Calculations on RuCo2NiSi8 (C2/m, No. 12) (-0.5% biaxial strain in the (010) plane) with PBE yield a V/N of 13.4 Å3/atom. Calculations on wurtzite GaP (P6_3mc, No. 186) (+1.5% uniaxial strain along [1-100]) with PET-OMAD-S (machine-learned potential) yield a V/N of 20.3 Å3/atom. Experiment gives unstrained GaP (F-43m) a volume of 20.24 Å³/atom (diffraction). Calculations on K2PbPBr (Cmmm, No. 65) with SCAN yield a V/N of 35.2 Å3/atom. Calculations on LiTlGe (P6_3mc, No. 186) with PW91 yield a V/N of 22.9 Å3/atom. Calculations on GaAl3PAs3 (Cm, No. 8) (+1.6% uniaxial strain along [010]) with PET-MAD-S 1.6 (machine-learned potential) yield a V/N of 22.5 Å3/atom. With PBE, we obtain for ordered W0.5Mo0.5N (Pmm2, No. 25) (-1% biaxial strain in the (010) plane) a V/N of 10.2 Å3/atom. With LDA, we obtain for SiH (P-3m1) (-1% biaxial strain in the (0001) plane) a V/N of 14.7 Å3/atom. When unstrained SiH (P-3m1) is measured, the volume is 17.15 Å³/atom (diffraction). Calculations on ordered Ta0.5Nb0.5C (P-6, No. 174) with PBEsol yield a V/N of 11.9 Å3/atom. With r2SCAN, we obtain for NiCO3 (R-3c) (+1% uniaxial strain along [11-20]) a V/N of 9.0 Å3/atom. Experimentally, unstrained NiCO3 (R-3c) has a volume of 9.05 Å³/atom (diffraction). With PBEsol, we obtain for HfVS4 (Cmmm, No. 65) a V/N of 19.6 Å3/atom. With PET-OMat-S (machine-learned potential), we obtain for Ni4FePt3 (I4/mmm) a V/N of 12.9 Å3/atom. Calculations on GaAlNAs (P3m1, No. 156) (-2% biaxial strain in the (0001) plane) with PBE+D3 yield a V/N of 16.2 Å3/atom. Calculations on K2TeOF4 (Cmcm) with r2SCAN yield a V/N of 17.3 Å3/atom. As measured, it has a volume of 17.95 Å³/atom (diffraction). With PW91, we obtain for ZrTa2NbN4 (P2/m, No. 10) a V/N of 11.2 Å3/atom. With GFN1-xTB (tight binding), we obtain for SnSi5C6 (Cm, No. 8) a V/N of 11.6 Å3/atom. Calculations on Pb2TiSnO6 (Fm-3m) with BLYP yield a V/N of 13.8 Å3/atom. With LAK, we obtain for CsK (Pm-3m) (-1% biaxial strain in the (001) plane) a V/N of 93.8 Å3/atom. Calculations on WSe3 (P4/nmm, No. 129) with PBEsol yield a V/N of 33.4 Å3/atom. With PET-OMat-S+D3(BJ) (machine-learned potential), we obtain for NaCl (at 1 GPa) a V/N of 20.9 Å3/atom. When NaCl (Fm-3m) at ambient pressure is measured, the volume is 22.19 Å³/atom (diffraction). With MACE-MPA-0 (machine-learned potential), we obtain for Cu2CdSnO4 (C2/m, No. 12) (+0.75% biaxial strain in the (001) plane) a V/N of 14.9 Å3/atom. With LDA, we obtain for PbSnSTe (R3m, No. 160) (at 0.5 GPa) a V/N of 27.0 Å3/atom. Calculations on β-quartz SiO2 (+2% biaxial strain in the (11-20) plane) with Vashishta (force field) yield a V/N of 13.7 Å3/atom. As measured, unstrained SiO2 (P6222) has a volume of 13.23 Å³/atom (diffraction). With PBEsol, we obtain for GaN (+4.5% biaxial strain in the (0001) plane) a V/N of 12.1 Å3/atom. Measurements on unstrained GaN (P63mc) find a volume of 11.52 Å³/atom (diffraction). Calculations on zinc-blende MnSe (F-43m) with r2SCAN (remark: not the ground state) yield a V/N of 26.0 Å3/atom. In experiments on it, the volume is 24.64 Å³/atom (diffraction). With PET-MAD-S 1.6 (machine-learned potential), we obtain for Ta5NbC3 (Cm, No. 8) (-3% biaxial strain in the (100) plane) a V/N of 13.3 Å3/atom. Calculations on ScAlO3 (I4/mcm) with PET-OMAD-S (machine-learned potential) yield a V/N of 9.3 Å3/atom. In the lab, ScAlO3 (Pnma) shows a volume of 9.30 Å³/atom (diffraction). With PBEsol, we obtain for In6AlAs4Sb3 (R3m) (+2% biaxial strain in the (0001) plane) a V/N of 31.5 Å3/atom. With LDA, we obtain for MgScS2I (I-4m2, No. 119) a V/N of 25.5 Å3/atom. With MACE-MPA-0 (machine-learned potential), we obtain for ScTaO4 (Cmc21) a V/N of 13.0 Å3/atom. Calculations on ordered MoSe0.75Te1.25 (Pm, No. 6) with PBE+D3(BJ) yield a V/N of 22.8 Å3/atom. Calculations on MgSnSb2 (R3m, No. 160) with SevenNet-0 (machine-learned potential) yield a V/N of 35.8 Å3/atom. Calculations on Cs2AgGaCl6 (P4/mmm, No. 123) with PET-OMat-S (machine-learned potential) yield a V/N of 29.3 Å3/atom.